DFT results

Crystal & Symmetry & System & observed & Functional & Remark & Result \\
\hline
Al2GaIn2N5 & No. 44 & - & - & HSE06 hybrid DFT & - & theoretical VBM–CBM gap 2.30 eV \\
MgPdPtZr & No. 216 & - & - & GGA-PBEsol & - & cell volume per atom 16.9 Å³ per atom \\
RhNi3Zn4 & P4/mmm & - & - & HSE06 hybrid DFT & - & formation energy per atom -0.36 eV/atom \\
ZnHg3S3Te & No. 160 & - & - & HSE06 hybrid DFT & - & formation energy per atom -0.38 eV/atom \\
Al2BP2As & P3m1 & +0.5% biaxial strain in the (0001) plane & - & GGA-PBEsol & - & cell volume per atom 18.3 Å³ per atom \\
TiVCo2Sb2 & P-4m2 & - & - & r2SCAN+rVV10 & - & total magnetic moment per atom 0.17 μB per atom \\
Ir3Ti5 & No. 123 & - & - & vdW-DF-C09 & - & formation energy per atom -0.79 eV/atom \\
V6CN5 & No. 164 & - & - & GGA-PBEsol & - & lowest zone-centre optic mode frequency (negative when imaginary) 108.8 cm^-1 \\
CuGdOSe & No. 129 & +1.5% strain applied along the [100] axis & - & GGA-PBEsol & - & cell volume per atom 16.2 Å³ per atom \\
WNbS4 & No. 10 & - & - & GFN1-xTB (tight binding) & - & cell volume per atom 16.3 Å³ per atom \\
Ta4GeP3 & No. 5 & - & - & DFT-LDA & - & theoretical VBM–CBM gap 0.00 eV \\
SiP & No. 164 & - & SiP (Cmc21): volume = 20.64 Å³/atom (293 K, diffraction) & r2SCAN+D4 & - & cell volume per atom 20.7 Å³ per atom \\
Mg2Sr3As4 & No. 12 & - & - & GAM & - & highest phonon frequency at q = 0 for the cell used in the calculation 255.7 cm^-1 \\
AuLaN & No. 129 & - & - & HSE06 hybrid DFT & - & average DOS within approximately ±0.2 eV of the Fermi level 0.204 states/eV per atom; arithmetic mean of the Voigt and Reuss shear moduli 58.14 GPa; E_VRH 149.2 GPa; elastic stiffness constant C11 193.7 GPa; elastic stiffness constant C12 88.06 GPa; elastic stiffness constant C13 68.22 GPa \\
Ga6RhLa & No. 123 & - & - & PET-OMAD-S (machine-learned potential) & - & cell volume per atom 18.4 Å³ per atom \\
Si3C2 & No. 8 & +1.6% (001) biaxial strain & - & r2SCAN meta-GGA & without LO-TO splitting & maximum zone-center phonon frequency (no LO-TO splitting) 922 cm^-1 \\
Mo2Cr3Fe & R-3m & -1.5% uniaxial strain along [11-20] & - & OFR2 & - & theoretical VBM–CBM gap 0.00 eV \\
Zn3Se2Te & No. 21 & - & - & PBE0-1/3+SOC & - & theoretical direct gap E_g,dir 2.215 eV \\
GaBP2 & No. 115 & - & - & WC & - & lowest zone-centre optic mode frequency (negative when imaginary) 159.2 cm^-1 \\
ZnSc2SnN4 & I-4 & on the lattice of ZnAl2SnN4 & - & GGA-PBEsol & - & lowest zone-centre optic mode frequency (negative when imaginary) 136.2 cm^-1; ε_∞ (isotropic average) 6.737; isotropically averaged refractive index n(λ → ∞) 2.596; optical anisotropy Δn (n_e − n_o) -0.014 \\
TiIrRhIn & I-4m2 & -1% biaxial strain in the (001) plane & - & DFT-LDA & - & cell volume per atom 14.9 Å³ per atom \\
Fe5Ni & P4/mmm & +3% uniaxial strain along [001], other dimensions held & - & DFT-LDA & not the ground state & total magnetic moment per atom 2.17 μB per atom \\
stannite Ag2CdGeSe4 & I-42m & - & - & MS0 & doubtful: the gap is so narrow that the bands may be crossed or inverted & theoretical VBM–CBM gap 0.14 eV \\
La2InGe3Al4 & Amm2 & - & - & GGA-PBEsol & - & θ_D^el 194.0 K \\
PbGeSi8 & R3m & - & - & BLYP & - & theoretical VBM–CBM gap 0.00 eV \\
PbSc & No. 63 & - & - & HISS & without LO-TO splitting & maximum zone-center phonon frequency (no LO-TO splitting) 214 cm^-1 \\
InGa5As3Sb3 & P3m1 & +0.8% biaxial strain in the (0001) plane & - & PET-MAD-S 1.6 (machine-learned potential) & - & cell volume per atom 27.1 Å³ per atom \\
SnNiNb & No. 216 & 3 GPa & - & HSE06 hybrid DFT & - & lowest zone-centre optic mode frequency (negative when imaginary) 204.8 cm^-1 \\
Ni3Fe3SbAs2 & No. 189 & - & - & DFT-LDA & not the ground state & total magnetic moment per atom 0.84 μB per atom \\
Sr2MoWO8 & I-4 & - & - & PET-OMat-S (machine-learned potential) & - & S-wave velocity of the polycrystalline material 2.338 km/s; θ_D^el 313.6 K \\
SnCa3Te4 & No. 221 & - & - & HSE06 hybrid DFT & - & theoretical VBM–CBM gap 0.59 eV \\
Cu2GeS2Te & No. 44 & - & - & PBEsol+D3(BJ) & - & formation energy per atom -0.20 eV/atom \\